Formula & Space group & experiment & Theory & Volume [Å³ per atom] \\
\hline
Pb3Sn5S2Se2Te4 & P1 & - & PBEsol & 28.8 \\
zirconium nitride (ZrN) & P63/mmc & ZrN (Fm-3m): volume 11.99 Å³/atom (diffraction) & LDA & 11.5 \\